Pd2InAl (P4/mmm) by DFT (r2SCAN) => mean atomic volume 15.8 Å^3/atom
KCuSe (Cmcm, no. 63) by OFR2 => mean atomic volume 26.6 Å^3/atom [measured: KCuSe (P63/mmc): volume 24.06 Å³/atom (diffraction)]
V₃Mo₃Ge₂Si (P6̄2m, no. 189) by DFT (r2SCAN) => mean atomic volume 14.4 Å^3/atom
LaCO (C2/m, no. 12) by hybrid DFT (HSE06) => mean atomic volume 17.2 Å^3/atom